Computed values

Q: What does GGA-PBEsol give for LaMnPO (space group P4/nmm, #129) (at 4 GPa) (remark: doubtful)?
A: The magnetic moment per atom is 0.29 μB/atom.

Task: estimate the GGA-PBEsol result for rocksalt SnTe.
Answer: longitudinal sound speed in the polycrystalline material 3.677 km/s, aggregate shear-wave velocity V<sub>S</sub> 2.173 km/s and θ<sub>D</sub> from the mean sound velocity 228.4 K
In experiments on it, the longitudinal speed of sound is 3005 m/s, the transverse speed of sound is 1838 m/s and the Debye temperature is 175 K (cubic NaCl, calorimetric, 3-D Debye fit to heat capacity, 50 K to room temperature).

Task: estimate the GGA-PBEsol result for pyrolusite (MnO<sub>2</sub>) (+2.4% biaxial strain in the (001) plane, other dimensions held).
Answer: total density of states (TDOS) at E<sub>F</sub> 0.239 states/eV per atom and mean in-plane stress σ<sub>∥</sub> (positive = tensile) 11.84 GPa

Q: What does MACE-MPA-0 (machine-learned potential) give for Ta<sub>2</sub>S<sub>5</sub> (space group I4/mmm, #139)?
A: The average volume per atom is 34.6 Å³ per atom.

Q: What does HSE06@PBE give for tetragonal BiOCl (space group P4/nmm, #129) (at 8 GPa) (remark: doubtful: the step to a band edge, which was taken from another method's bands, may not hold here)?
A: The calculated bandgap energy is 3.79 eV.
As measured, BiOCl (P4/nmm) at ambient pressure has a band gap of 3.4 eV.

Task: estimate the GGA-PBE result for a nanosheet of MoReS<sub>4</sub> (+2.4% biaxial strain in its plane).
Answer: electronic density of states near the Fermi level (within about 0.2 eV) 0.543 states/eV per atom, E(ε) − E(0) 7.050 meV atom⁻¹ and average in-plane stress (tensile positive) 1.367 N/m

Task: estimate the GGA-PBE result for Na<sub>4</sub>MgTe<sub>2</sub>Cl<sub>2</sub> (space group I4/mmm, #139) (-2.25% uniaxial strain along [110], other dimensions held).
Answer: E(ε) − E(0) 2.418 meV atom⁻¹ and applied uniaxial stress (σ > 0 for tension) -1.338 GPa

Task: estimate the r²SCAN+SOC result for rocksalt InSb.
Answer: average volume per atom 28.3 Å³ per atom
Experiment gives InSb (F-43m) a volume of 33.85 Å³/atom (diffraction).